Computed values

Crystal & Space group & Case & Theory & Remark & Highest Γ-point phonon frequency [cm⁻¹] & experimental value \\
\hline
cubic V4NbZr & F-43m & -1% uniaxial strain along [111] & PBEsol & without LO-TO splitting & 311 & - \\
cubic SrKP & F-43m & - & LDA & without LO-TO splitting & 201 & - \\
trigonal MoV5 & P-3m1 & +2.4% biaxial strain in the (0001) plane & PBEsol & without LO-TO splitting & 287 & - \\
tetragonal Zn2CuTi3 & P4/mmm & - & MACE-MPA-0 (machine-learned potential) & without LO-TO splitting & 239 & - \\
trigonal ordered Cd1.5Hg0.5BeTe3 & P3m1 & - & r2SCAN & without LO-TO splitting & 473 & - \\
FeTe & Fm-3m & - & r2SCAN & not the ground state; doubtful: the run may have ended in a false, metastable or unconverged electronic or spin state; without LO-TO splitting & 124 & - \\
rhombohedral SrB2PtO6 & R-3 & - & r2SCAN & without LO-TO splitting & 1277 & - \\
Co2FeZn & P4/mmm & - & PET-OMat-S (machine-learned potential) & without LO-TO splitting & 289 & - \\
PdAuSb2 & P-3m1 & - & PBEsol & without LO-TO splitting & 185 & - \\
tetragonal CoTa2 & I4/mcm & -1% biaxial strain in the (001) plane & r2SCAN & without LO-TO splitting & 325 & - \\
L12 PdPt3 & - & on the lattice of Pt3Ag & r2SCAN & without LO-TO splitting & 188 & - \\
hexagonal W & P6/mmm & - & r2SCAN & without LO-TO splitting & 173 & - \\
theta-Al2O3 & - & -2% biaxial strain in the (001) plane & PBEsol & without LO-TO splitting & 820 & unstrained Al2O3 (corundum, R-3c): highest zone-centre phonon = 751 cm⁻¹ (ceramic, Raman backscattering) \\
In6P3AsSb2 & P3m1 & -1% uniaxial strain along [1-100] & PET-OMat-S (machine-learned potential) & without LO-TO splitting & 296 & - \\
tetragonal GaPtCoTi & I-4m2 & at 2 GPa & MACE-MPA-0 (machine-learned potential) & without LO-TO splitting & 240 & - \\
orthorhombic ordered Mg0.25Zn0.75Se0.25Te0.75 & Pmm2 & - & PBEsol & without LO-TO splitting & 277 & - \\
GaAl3BAs5 & R3m & -0.75% biaxial strain in the (0001) plane & HSE06 & without LO-TO splitting & 656 & - \\
trigonal ScCuSe2 & P3m1 & - & rev-vdW-DF2 & without LO-TO splitting & 318 & - \\
tetragonal Ga2AgSbSe2 & I-4m2 & - & PBEsol & without LO-TO splitting & 240 & - \\
orthorhombic NiPtCo & Imm2 & - & EAM (force field) & without LO-TO splitting & 260 & - \\
rhombohedral LaH2Br & R-3m & - & r2SCAN+D3(BJ) & without LO-TO splitting & 1094 & - \\
triclinic InLi2RbBr5Cl & P1 & at 4 GPa & r2SCAN & without LO-TO splitting & 338 & - \\
trigonal LuLiSTe & P3m1 & - & HSE06 & without LO-TO splitting & 379 & - \\
SrNaN & I4mm & - & PET-OMAD-S+D3(BJ) (machine-learned potential) & without LO-TO splitting & 349 & - \\
rhombohedral ordered Cd0.2Zn0.8Se0.4Te0.6 & R3m & -1% uniaxial strain along [1-100] & HSE06 & without LO-TO splitting & 224 & - \\
Sc2AlN3 & I4/mmm & +2.25% uniaxial strain along [001] & HSE06 & without LO-TO splitting & 715 & - \\
cubic Ni4LiSb & F-43m & - & PET-OMat-S (machine-learned potential) & without LO-TO splitting & 364 & - \\
YScAu4 & C2/m & - & HSE06 & without LO-TO splitting & 238 & - \\
cubic ordered Mg0.75Cd0.25O & P-43m & - & WC & without LO-TO splitting & 519 & - \\
Ti2N2O & I4/mmm & - & PET-OMAD-S (machine-learned potential) & without LO-TO splitting & 756 & - \\
Ga4Sb3P & P-43m & -4.5% uniaxial strain along [111], other dimensions held & PBEsol & without LO-TO splitting & 340 & - \\
orthorhombic ZnNiLa2 & Amm2 & -1.5% biaxial strain in the (001) plane & r2SCAN & without LO-TO splitting & 180 & - \\